We ran HSE06@PBE on Cd1 Mg2 O4 Zn1 (space group P4/mmm, No. 123) (biaxial ε∥ = +1%, (110) plane) and found that its calculated lowest direct bandgap is 3.721 eV. When Br2 Cl2 Ta1 (space group Cm, No. 8) (P = 3 GPa) is calculated with HSE06, the calculated lowest direct bandgap is 1.927 eV. We ran RPBE+D3 on Ga (space group Cmce) (-3.6% biaxial strain in the (001) plane) and found that its D(E) averaged from about 0.2 eV below to about 0.2 eV above EF is 0.233 states/eV per atom, its strain energy per atom is 19.97 meV per atom and its mean in-plane stress (negative in compression) is -4.376 GPa. We ran PBE on antiperovskite Sc3SnC and found that its D(E) averaged from about 0.2 eV below to about 0.2 eV above EF is 0.487 states/eV per atom. We ran r²SCAN on As1 Ca1 O6 V1 (space group Cm, No. 8) (biaxial ε∥ = +1%, (001) plane) and found that its distance from O to its farthest first-shell neighbor is 1.966 Å. When ordered MnSe0.25Te0.75 (space group Pmm2, No. 25) (+3.6% [100]/[001] shear strain) is calculated with rev-vdW-DF2, the magnetic moment per atom is 0.00 μ_B/atom. When WMo3Te8 (space group Imm2) (-0.75% uniaxial strain along [100]) is calculated with rev-vdW-DF2, the strain energy per atom is 0.571 meV per atom and the stress along the uniaxial loading direction (positive for tension) is -0.917 GPa. We ran PBE on C1 N1 Nb1 Zr1 (space group P4mm, No. 99) (uniaxial ε_[001] = +3%, ε⊥ = 0) (remark: doubtful) and found that its strain energy per atom is 16.77 meV per atom. When Al3 As2 P1 (space group Imm2, No. 44) is calculated with r²SCAN (remark: doubtful), the CBM effective mass is 0.32 m₀. When Al1 Ga2 N3 (space group P6_3mc, No. 186) (biaxial ε∥ = -1%, (10-10) plane) is calculated with PBEsol, the atomic volume is 10.9 Å3/atom. Experiment gives In2Ge2O7 (C2/m) a = 6.647, b = 8.773, c = 4.918 Å (300 K, X-ray diffraction, on the paper's own axes). We ran PBEsol on thortveitite-type In2Ge2O7 (space group C2/m, No. 12) (+0.5% strain applied along the [001] axis) and found that its lattice parameter along the a axis is 6.646 Å, its unit cell dimension b is 8.850 Å, its cell parameter along the c axis is 4.985 Å, its density is 5.641 g/cc, its ⟨dNN⟩ is 1.824 Å and its shortest In–neighbor distance in the first coordination shell is 2.123 Å. We ran LAK on a 2D form of Bi2 Te3 and found that its valence band maximum below the vacuum level is 5.63 eV. In experiments on unstrained MgSO4 (Cmcm), the volume is 11.03 Å³/atom (300 K, diffraction). When alpha-MgSO4 (biaxial ε∥ = -0.5%, (001) plane) is calculated with PBEsol, the atomic volume is 11.0 Å3/atom. We ran PBE on ordered AlP0.8Sb0.2 (space group I-4, No. 82) (remark: doubtful: it includes the strain energy of another functional's geometry) and found that its formation energy is -0.51 eV atom⁻¹. We ran PBE+U on Nb1 O5 V1 (space group Cm, No. 8) (+2.25% [010]/[100] shear strain) and found that its CBM effective mass is 1.46 m₀. In experiments on Si (Fd-3m), the shear modulus is 64.1 GPa, the Young's modulus is 160 GPa (diamond), the C11 is 165 GPa (293 K), the C12 is 64 GPa (single crystal, 300 K), the C44 is 79.2 GPa (cubic, single crystal, 298 K) and the Poisson's ratio is 0.22 (diamond, single crystal). We ran GFN1-xTB (tight binding) on Si and found that its modulus of rigidity (Hill average) is 47.07 GPa, its Hill-averaged Young's modulus is 119.0 GPa, its stiffness matrix element C11 is 129.4 GPa, its stiffness matrix element C12 is 61.31 GPa, its stiffness matrix element C44 is 58.49 GPa and its Poisson's ratio (Hill) is 0.264. When unstrained CdGa2Se4 (I-4) is measured, the volume is 25.28 Å³/atom (diffraction). When defect chalcopyrite CdGa2Se4 (space group I-4) (+0.75% biaxial strain in the (110) plane) is calculated with PET-OMat-S (machine-learned potential), the atomic volume is 27.4 Å3/atom. We ran SevenNet-l3i5 (machine-learned potential) on S10 Sb1 Ta3 (space group P4mm, No. 99) and found that its atomic volume is 39.9 Å3/atom. When Cs1 F4 Lu1 (space group R-3m, No. 166) is calculated with PBEsol (remark: without LO-TO splitting), the highest Γ-point phonon frequency is 479 1/cm. We ran LDA on F2 O2 W1 (space group Pmc2_1, No. 26) and found that its hole effective mass (harmonic mean over directions) is 1.594 m₀. In experiments on SrNbO3 (Pnma), the volume is 13.07 Å³/atom (diffraction). We ran vdW-DF-cx on cubic perovskite SrNbO3 and found that its atomic volume is 13.1 Å3/atom. When Bi4NO4I (space group C2/m) is calculated with TPSS, the calculated lowest direct bandgap is 0.383 eV. We ran HSE06@PBE on Cd1 F12 Pt2 Zn1 (space group P-1, No. 2) and found that its calculated bandgap is 4.07 eV. We ran LDA on In5PAs4 (space group I-4) (-2% uniaxial strain along [100]) and found that its strain energy per atom is 1.917 meV per atom and its stress along the uniaxial loading direction (positive for tension) is -1.112 GPa. We ran PET-MAD-S 1.6 (machine-learned potential) on cubic Ba2BiTaO6 and found that its polycrystalline longitudinal sound velocity is 5.170 km/s, its aggregate shear-wave velocity VS is 2.780 km/s and its elastic Debye temperature θD is 367.6 K. When Ag1 La1 Sb2 (space group P4/nmm, No. 129) (biaxial ε∥ = -2.4%, (100) plane) is calculated with PBEsol (remark: doubtful), the D(E) averaged from about 0.2 eV below to about 0.2 eV above EF is 0.301 states/eV per atom and the strain energy per atom is 11.46 meV per atom. We ran PBE+D3(BJ) on a 2D form of Cu2 Ga2 S1 Se3 (remark: doubtful: it includes the strain energy of another functional's geometry) and found that its formation energy is -0.16 eV atom⁻¹. In experiments on GeTe (Fm-3m), the volume is 26.81 Å³/atom (diffraction). When cubic GeTe is calculated with r²SCAN, the atomic volume is 26.6 Å3/atom. In experiments on BP (zinc blende, F-43m), the highest zone-centre phonon is 794 cm⁻¹ (300 K, Raman scattering). We ran LDA on wurtzite BP (space group P6_3mc, No. 186) (remark: without LO-TO splitting) and found that its highest Γ-point phonon frequency is 818 1/cm. When Hf1 Mg4 S8 Ti1 (space group P222_1, No. 17) is calculated with MACE-MPA-0+D3(BJ) (machine-learned potential) (remark: without LO-TO splitting), the highest Γ-point phonon frequency is 391 1/cm. We ran PBE+D3(BJ) on Janus SnSSe (space group P3m1) and found that its formation energy is -0.45 eV atom⁻¹. We ran PBE on La1 Lu1 O3 (space group P3m1, No. 156) (biaxial ε∥ = +2.4%, (0001) plane) (remark: doubtful) and found that its distance from La to its farthest first-shell neighbor is 2.640 Å.